Q: What does HSE06 give for LaBiOS2 (P4/nmm)?
A: The calculated band gap is 1.2 eV.
Experimentally, LaBiOS2 (P4/nmm) has a band gap of 1.1 eV (layered BiS2-type, ceramic, 300 K, ultraviolet photoemission).

Q: What does PBEsol give for lautite (CuAsS) (Pnma)?
A: The bulk modulus is 80 GPa.

Task: estimate the r2SCAN result for Ba3AgN (P63/mmc).
Answer: magnetic moment 0.0 μB per atom

Q: What does r2SCAN give for Zn3Al2Se6 (R3)?
A: The depth of the self-trapped hole's level is 0.55 eV and the hole self-trapping energy is 0.08 eV.

Task: estimate the r²SCAN+U result for W₂SrO₆ (C2/m).
Answer: bulk modulus 98 GPa

Task: estimate the r2SCAN result for the (101̄1) surface of Fe₂Mn₃ (R3̄m).
Answer: work function 4.0 eV

Task: estimate the r2SCAN result for Nb5Ge3B (P63/mcm).
Answer: density 8.32 g/cm³, energy above competing phases -10 meV/atom, cohesive energy 6.17 eV/atom and states at Fermi level 0.49 per eV per atom

Task: estimate the the study of adsorption in BEEF-vdW (on RPBE's structures) result for the (1̄ 1 1) surface of PtNi₇Si₈ (P1̄).
Answer: spread of the adsorption energy of H over BEEF-vdW's ensemble 0.09 eV, spread of the adsorption energy of S over BEEF-vdW's ensemble 0.13 eV and spread of the adsorption energy of H less that of S over BEEF-vdW's ensemble 0.16 eV

Task: estimate the r²SCAN+rVV10 result for Ba₆SrZrB₆O₁₈ (R3̄).
Answer: formation energy -3.2 eV per atom

Task: estimate the LDA result for N in dilute solid solution in rock-salt TiC (Fm3̄m).
Answer: heat of solution of N on C's site -3.68 eV, heat of solution of N on C's site at saturation -0.10 eV and change of volume by one atom of N on C's site -1.2 Å³

Q: What does r²SCAN+rVV10 give for the (001) surface of BiTe2 (C2/m)?
A: The surface energy is 0.2 J/m².

Q: What does r2SCAN give for the (001) surface of Y3BiO7 (Cmcm)?
A: The surface energy is 1.1 J/m².

Task: estimate the r2SCAN result for AlWSi (P3₂12).
Answer: bulk modulus 206 GPa

Q: What does r2SCAN give for the (0001) surface of delta-Ni2Al3 (P-3m1) (no spin)?
A: The work function is 4.4 eV.

Task: estimate the r2SCAN result for Zn₆Ni₆Sc (Immm).
Answer: formation energy -0.3 eV per atom

Task: estimate the r2SCAN result for ThCu2Sn2 (P4/nmm).
Answer: density 9.54 g/cm³, energy above competing phases 12 meV/atom, cohesive energy 4.42 eV/atom and states at Fermi level 0.22 per eV per atom